As measured, unstrained MgSe (zincblende, F-43m) has a band gap of 4.0 eV. zinc-blende magnesium selenide (space group F-43m) (+1.2% biaxial strain in the (001) plane) was studied in HSE12, where its calculated electronic band gap equals 3.86 eV.

Within GLLB-SC, ScAlN2 (space group R3m) (at 16 GPa) (remark: doubtful) is found to have a harmonic mean of the directional hole effective masses of 3.078 m0.

Measurements on unstrained CaTe (Fm-3m) find an optical gap of 4.1 eV. Within PBEsol, rock-salt CaTe (space group Fm-3m) (-1.2% biaxial strain in the (001) plane) is found to have a calculated electronic band gap of 1.28 eV.

As measured, Al5Mo (P6322) has a volume of 15.43 Å³/atom (diffraction). Al5Mo (space group P6322) was studied in LDA, where its volume per atom equals 14.8 Å³ per atom.

Within r²SCAN, PdNiFe2 (space group Cmmm) is found to have a calculated electronic band gap of 0.00 eV.

Lu3K3SeS5 (space group P31m) was studied in PBEsol, where its electron band mass equals 0.54 m0.

antiperovskite AlCo3C was studied in HSEsol, where its calculated electronic band gap equals 0.00 eV.

Within PBEsol, V2BiLuO8 (space group I-4) is found to have a volume per atom of 11.9 Å³ per atom.

ordered CdS0.2Se0.8 (space group R3m) was studied in Stillinger-Weber (force field) (remark: without LO-TO splitting), where its highest Γ-point phonon frequency equals 358 cm^-1.

When unstrained SrZnO2 (Pnma) is measured, the volume is 13.90 Å³/atom (diffraction). SrZnO2 (space group R-3m) (-2% biaxial strain in the (10-10) plane) was studied in SevenNet-0 (machine-learned potential), where its volume per atom equals 19.3 Å³ per atom.

ZnHfN2 (space group I-42d) (+1.6% biaxial strain in the (001) plane) was studied in GW (G₀W₀@HSE06), where its calculated direct band gap equals 4.040 eV.

GaNaAs (space group C2/m) was studied in HSE12, where its volume per atom equals 23.3 Å³ per atom.